Computed values

orthorhombic KBiHf₂O₆ [Pmm2], ε_[010] = +1.5%, uniaxial by r2SCAN meta-GGA => longest Hf bond length in the first coordination shell 2.202 Å, average strain perpendicular to the loading direction -0.389 %
marinite Li₂MnS₂O₈ by PBE+U => lattice parameter a 5.048 Å, length of lattice vector b 8.427 Å, cell length c 8.999 Å, conventional unit-cell parameter β 120.9 ° [experimental value: a = 4.992, b = 8.34, c = 8.861 Å (powder diffraction, on the paper's own axes)]
MgZnO2 [Cm] by DFT (PBEsol) => mean atomic volume 11.9 Å^3/atom
SiSn [Pmma], +0.75% biaxial strain in the (001) plane by DFT (PBE) => calculated energy band gap 0.00 eV
Ga5As4Sb [Cm] by MACE-MPA-0 (machine-learned potential) => mean atomic volume 24.8 Å^3/atom
tetragonal ordered Ge₀.₅Si₀.₅C [P-4m2] by DFT (PBE) => lattice parameter a 3.177 Å, cell length c 4.486 Å, mass per unit volume 4.574 g cm⁻³, avg. NN distance r_NN 1.927 Å, minimum distance from Si to its nearest neighbors 1.908 Å, longest Si bond length in the first coordination shell 1.908 Å
hexagonal CaIn₂P₂ [P6₃/mmc] by DFT (PBEsol) => mass per unit volume 4.550 g cm⁻³, avg. NN distance r_NN 2.664 Å, lattice parameter a 4.019 Å, cell length c 17.30 Å, avg. NN distance at the Ca site (6 neighbors) 2.914 Å [experimental value: a = 4.022, c = 17.408 Å (90 K, diffraction)]
monoclinic ordered Sn₀.₂₅Si₀.₇₅O₂ [P2/m], ε = +1.5% along [001], all other strain components zero by vdW-DF => directionally averaged hole effective mass (harmonic mean) 1.452 m_0